crystal; symmetry; case; measured; method; remark; highest zone-center phonon [cm⁻¹]
SnSi3; P3m1; -; -; PET-OMAD-S (machine-learned potential); without LO-TO splitting; 443
hcp rhenium; -; P = 6 GPa; -; PBE; without LO-TO splitting; 115
PtZrGe; F-43m; -3% axial strain in the [110] direction; -; SevenNet-l3i5 (machine-learned potential); without LO-TO splitting; 192
RhCuAl; F-43m; -; -; PBEsol; without LO-TO splitting; 285
NaTl-type InNa; -; -; -; r2SCAN; without LO-TO splitting; 176
auricupride (Cu3Au); -; P = 4 GPa; -; PBEsol; without LO-TO splitting; 238
RuWSi; F-43m; -; -; PBEsol; without LO-TO splitting; 319
zinc telluride; -; -; highest zone-centre phonon 177 cm⁻¹ (zinc blende, single crystal, 300 K, off-resonance Raman); PBEsol; without LO-TO splitting; 182
rock-salt tantalum carbide; Fm-3m; P = 8 GPa; -; LDA; without LO-TO splitting; 592
cubic niobium carbide; -; -1.2% axial strain in the [110] direction; unstrained NbC (Fm-3m): zone-centre TO phonon 17 THz (zone-centre optical mode, TO and LO not distinguished); PET-OMAD-S (machine-learned potential); without LO-TO splitting; 530
ZnCdSe2; P3m1; -; -; PET-OMAD-S (machine-learned potential); without LO-TO splitting; 208
Al3AgCo; P3m1; -; -; EAM (force field); without LO-TO splitting; 308